At the r2SCAN+rVV10 level, RaMg<sub>2</sub>Sb<sub>2</sub> (space group P-3m1) shows a total magnetic moment per atom of 0.0 μB/atom.

At the r2SCAN meta-GGA level, Cs<sub>2</sub>NaSb (space group P6<sub>3</sub>/mmc) shows a mass per unit volume of 3.71 g cm⁻³, an energy above the lowest-energy combination of other phases of -13 meV atom⁻¹ and an atomization energy per atom of 1.81 eV/atom.

At the r2SCAN meta-GGA level, BaSrIn<sub>4</sub>P<sub>4</sub> (space group P-3m1) shows an electronic part of the relative permittivity at the r²SCAN level of 10.55.

According to r2SCAN meta-GGA, Bi<sub>2</sub>S<sub>3</sub> (space group Pnma) has a high-frequency dielectric constant of 11.35. When Bi2S3 (orthorhombic, Pnma) is measured, the electronic permittivity is 10.9.

At the the Bethe-Salpeter equation (on r2SCAN's bands) level, Cs2CeBr6 (space group P-3m1) shows a first bright exciton's total oscillator strength of 0.12 per nm³, a ΔE<sub>ST</sub> of 2.3 meV, a f<sub>osc</sub> (first bright exciton, optimal polarization) of 0.2 per nm³, an E<sub>b</sub>^BSE (lowest singlet exciton) of 1.435 eV and an energy of the first bright exciton relative to the lowest singlet exciton of 291 meV.

According to r2SCAN+rVV10, Ni<sub>2</sub>AsPo<sub>2</sub> (space group P6<sub>3</sub>/mmc) has a planar-surface α<sub>s</sub> of 38 %, a localised surface plasmon Q factor (−ε<sub>1</sub>/ε<sub>2</sub>) for 633 nm light of 0.34 and a 633 nm reflectivity of 60 %.

According to r2SCAN+rVV10, LaMgAsI<sub>2</sub> (space group P2/m) has an average volume per atom of 34 Å³/atom.

At the a learned potential, on a structure that the potential relaxed and DFT didn't level, Li<sub>5</sub>InB<sub>3</sub> (space group C2/m) shows a MLIP-relaxed volume (no DFT relaxation) of 13.60 Å³/atom, a formation energy from a machine-learning potential on its own relaxed structure without DFT relaxation of -0.196 eV/atom and a MLIP energy above competing phases (MLIP-relaxed structure, no DFT relaxation) of 52 meV atom⁻¹.

According to r2SCAN meta-GGA, MgZn<sub>2</sub>O<sub>3</sub> (space group Cmc2<sub>1</sub>) has a conduction-band effective mass of 0.29 m_e.

According to r2SCAN+rVV10, BaZnOS (space group Cmcm) has a total magnetic moment per atom of 0.0 μB/atom.

At the HSE06 hybrid DFT level, BaGaH<sub>5</sub> (space group F-43m) shows a calculated energy band gap of 3.6 eV.

At the r2SCAN+rVV10 level, Ba<sub>3</sub>MoO<sub>3</sub>N<sub>2</sub> (space group Fmm2) (temperature: 300) shows a largest principal value of the r2SCAN BTE lattice thermal conductivity tensor at 300 K of 1.30 W/mK, a 300 K lattice thermal conductivity (LTC) in the lowest-κ direction from r2SCAN Boltzmann transport calculations of 1.15 W/mK, an anisotropy factor κ<sub>lat</sub>(max)/κ<sub>lat</sub>(min) at T = 300 K from the BTE with the r2SCAN meta-GGA of 1.13, an isotope-pure κ<sub>ph</sub> at T = 300 K, averaged over directions (BTE, r2SCAN) of 1.24 W/mK, a mean fractional phonon linewidth ⟨Γ/ω⟩ at T = 300 K from vdW-corrected r²SCAN of 6.5 % and a relative coherence contribution to the lattice thermal conductivity at 300 K (dispersion-corrected r2SCAN) of 34 %.

At the r2SCAN+rVV10 level, Bi<sub>3</sub>TeI (space group R3m) shows a mass per unit volume of 7.78 g cm⁻³, an energy above the lowest-energy combination of other phases of 18 meV atom⁻¹ and an atomization energy per atom of 2.52 eV/atom.

At the r2SCAN+rVV10 level, BaMg<sub>5</sub>In<sub>2</sub>Te (space group I4/mmm) shows a total magnetic moment per atom of 0.0 μB/atom.

At the r2SCAN, for one domain at 0 K level, Na₃HoCl₆ (space group R3) shows an unsigned longitudinal piezoelectric modulus d in the c direction of 2.3 pC/N.

At the r2SCAN meta-GGA level, L12 TiPd<sub>3</sub> shows a ΔE<sub>f</sub> of -0.6 eV/atom. As measured, TiPd3 (P63/mmc) has a formation enthalpy of -260 kJ/mol.

According to r2SCAN meta-GGA, CaGaCH (space group P4/nmm) has a total magnetic moment per atom of 0.0 μB/atom.

According to r2SCAN+rVV10, TlCuZrSe<sub>3</sub> (space group Cmcm) has a frequency of the lowest-lying optical mode of 33 cm⁻¹ and a frequency of the highest optical mode at the Γ point (LO–TO splitting included) of 248 cm⁻¹.

According to r2SCAN+rVV10, Cs<sub>2</sub>ZnBr<sub>4</sub> (space group Pnma) has a total magnetic moment per atom of 0.0 μB/atom.

According to PBEsol with the coupling to phonons, B2 LiHg has a Sommerfeld coefficient of 2.17 mJ/(mol K²).

At the r2SCAN meta-GGA level, NaHg2 (space group P6/mmm) shows a minimum plasma energy over polarizations of 5.91 eV, a planar-surface α<sub>s</sub> of 32 %, a localised surface plasmon Q factor (−ε<sub>1</sub>/ε<sub>2</sub>) for 555 nm light of 0.00, a 555 nm reflectivity of 64 %, a daylight transmittance at a film thickness of 10 nm of 28 % and a reflectivity difference ΔR between polarisations at λ = 555 nm of 36 points.

At the r2SCAN, of the electrons alone, at long wavelengths level, K3NaBe2F8 (space group P-3m1) shows a double refraction of 0.007 and a n of 1.381.

According to r2SCAN meta-GGA, ThIn (space group Pbcm) has a ΔE<sub>f</sub> of -0.4 eV/atom.

At the Boltzmann equation in PET-MAD (on a structure that the potential relaxed and DFT didn't) level, Ti<sub>3</sub>Ru<sub>2</sub>CuSb<sub>3</sub> (space group Imm2) (temperature: 300) shows an average phonon thermal conductivity at 300 K from Boltzmann transport with an ML potential of 7.20 W/mK, a maximum directional lattice thermal conductivity κ<sub>lat</sub> at T = 300 K (BTE with MLIP force constants) of 7.90 W/mK, a LTC in the most thermally resistive direction at 300 K from the phonon Boltzmann equation with MLIP force constants of 6.60 W/mK, a max/min LTC anisotropy at 300 K (MLIP-BTE) of 1.20, a mean lattice contribution to the thermal conductivity at 300 K with all elements monoisotopic (Boltzmann equation, machine-learnt potential) of 7.30 W/mK and an average phonon linewidth-to-frequency ratio at 300 K from the Boltzmann transport equation with a machine-learned interatomic potential of 0.9 %.

According to r2SCAN with spin-orbit coupling, CuInSnTe<sub>4</sub> (space group I-4) has a Rashba parameter at the VBM (r2SCAN) of 0.81 eV Å and a valley splitting at the valence band maximum (r2SCAN) of 0.000 meV.

According to anisotropic Eliashberg theory in PBEsol, LaSn<sub>2</sub> (space group Cmmm) has a T<sub>c</sub> obtained by solving the anisotropic Eliashberg equations of 0.8 K.

According to r2SCAN+rVV10, NaGaTeS (space group Ima2) has a mass per unit volume of 4.23 g cm⁻³ and an atomization energy per atom of 3.29 eV/atom.

According to r2SCAN meta-GGA, LiPd (space group I4<sub>1</sub>/amd) has a calculated energy band gap of 0.0 eV.

At the r2SCAN meta-GGA level, CsLuSn<sub>2</sub>O<sub>6</sub> (space group Cmcm) (remark: without LO-TO splitting) shows an ω<sub>max</sub>(Γ) of 554 cm⁻¹.

According to r2SCAN meta-GGA, GaNbTe (space group P4/nmm) has a ΔE<sub>f</sub> of -0.4 eV/atom.

According to r2SCAN+rVV10, CsI<sub>3</sub> (space group Pnma) has an average volume per atom of 46 Å³/atom. In the lab, it shows a volume of 47.45 Å³/atom (diffraction).

According to r2SCAN meta-GGA, NiPS<sub>4</sub> (space group P4<sub>2</sub>/mcm) has an average volume per atom of 28 Å³/atom.